| formula | symmetry | system | method | remark | result | measured |
|---|---|---|---|---|---|---|
| magnesium metagermanate | C2/m | (100) face, 18.5 Å film | DFT-PBEsol | - | calculated Eg 2.89 eV | bulk MgGeO3 (Pbca): optical gap 5.68 eV (polycrystal, 295 K, diffuse reflectance) |
| RuScP | P-62m | neutral Sc vacancy defect, 27-atom cell | DFT (LDA) | - | density of states N(E) averaged over approximately EF ± 0.4 eV 0.365 states/eV per atom | - |
| NbTiCN | I-4m2 | - | rVV10 | - | density of states N(E) averaged over approximately EF ± 0.4 eV 0.347 states/eV per atom | - |
| Ga2Sc3N5 | Immm | - | HSE06+D3(BJ)-ATM | - | calculated Eg 2.17 eV | - |
| GaP | - | (0001) film, about 13 Å thick | DFT-PBE | - | lattice parameter along the a axis 3.881 Å; mean nearest-neighbour (NN) spacing 2.339 Å; out-of-plane distance between the outermost atoms 10.47 Å | - |
| Ir2Co3 | Immm | - | CHGNet 0.3.0 (machine-learned potential) | - | cell volume per atom 12.3 Å³ per atom | - |
| Cu2Rh | I4/mmm | - | PW91 | - | calculated Eg 0.00 eV | - |
| Mn2ZnAl | P4/mmm | (110) surface, 7.7 Å film | DFT-PBE | - | density of states N(E) averaged over approximately EF ± 0.2 eV 0.865 states/eV per atom; DOS spin polarization near EF -35.67 %; largest atomic spin magnetic moment 3.246 μB | - |
| CuP2 | P21/c | Ag substituting for Cu, 1 in 8 | hybrid DFT (HSE06) | - | calculated largest energy gap near the Fermi level 1.446 eV; calculated highest occupied to lowest unoccupied eigenvalue gap 1.446 eV | undoped CuP2 (P21/c): band gap 1.51 eV (optical absorption edge at room temperature) |
| SiO2 | Pna21 | (010) surface, 7.1 Å film | DFT (LDA) | doubtful: it includes the strain energy of another functional's geometry | γ_surf 2.07 J/m^2 | SiO2 (amorphous): mean surface energy 0.259 J/m² (296 K, heat of solution) |
| 3R-copper indium oxide | - | (11-20) face, 10.1 Å film | hybrid DFT (HSE06) | - | calculated Eg (direct) 1.377 eV | - |
| PtSnS4 | C2/m | free-standing 2D crystal, 1 layer | PBE+D3(BJ) | - | mean nearest-neighbour (NN) spacing 2.430 Å; out-of-plane distance between the outermost atoms 2.828 Å; lattice parameter along the a axis 3.603 Å; unit cell dimension b 6.223 Å | - |
| rock-salt InN | Fm-3m | (001) surface, 18.6 Å film | DFT-PBE | - | E_vac − EF 4.15 eV | - |
| LiF | Fm-3m | - | SevenNet-l3i5 (machine-learned potential) | - | formation enthalpy -2.97 eV per atom | formation enthalpy -617 kJ/mol (rock-salt, sum of Born-Haber cycle steps) |
| 1T-hafnium(IV) selenide | - | free-standing 2D crystal, 3 layers | DFT-PBE | - | electron affinity 5.11 eV | - |
| In2Ga3Sb5 | Cm | - | DFT (r2SCAN) | - | density of states N(E) averaged over approximately EF ± 0.4 eV 0.040 states/eV per atom | - |
| δ-CsPbI3 | Pnma | - | HSE06@PBE | - | calculated Eg 3.13 eV | - |
| Si2CGe | R3m | Mg-on-Si substitution (next to 1 Ge and 3 Si), 1 in 14 | PBEsol+D3(BJ) | - | density of states N(E) averaged over approximately EF ± 0.4 eV 0.147 states/eV per atom | - |
| La2PtAlSi2 | Imm2 | (100) surface, 4.3 Å film | DFT-PBE | - | mean nearest-neighbour (NN) spacing 2.647 Å; film thickness t from the outermost nuclear positions 3.092 Å; minimum interatomic distance 2.416 Å | - |
| WTi | Cmmm | - | r²SCAN+SOC | - | density of states N(E) averaged over approximately EF ± 0.2 eV 1.248 states/eV per atom; mean magnitude of the group velocity on the Fermi surface 4.126 10⁵ m/s | - |
| SrAgSeF | P4/nmm | (100) surface, 4.2 Å film | DFT-PBEsol | doubtful: it includes the strain energy of another functional's geometry | γ_surf 0.55 J/m^2 | - |
| CoFe2Mn | Imm2 | (010) face, 8.1 Å film | DFT (r2SCAN) | - | density of states N(E) averaged over approximately EF ± 0.2 eV 0.802 states/eV per atom; DOS spin polarization near EF -56.26 %; largest atomic spin magnetic moment 3.633 μB | - |
| Al2RuNb | I-4m2 | - | rSCAN | - | density of states N(E) averaged over approximately EF ± 0.2 eV 0.474 states/eV per atom; mean magnitude of the group velocity on the Fermi surface 4.144 10⁵ m/s | - |
| aluminium | Fm-3m | (111) face, 6.9 Å film | EAM (force field) | - | γ_surf 0.87 J/m^2 | Al (fcc, Fm-3m): mean surface energy 1.14 J/m² |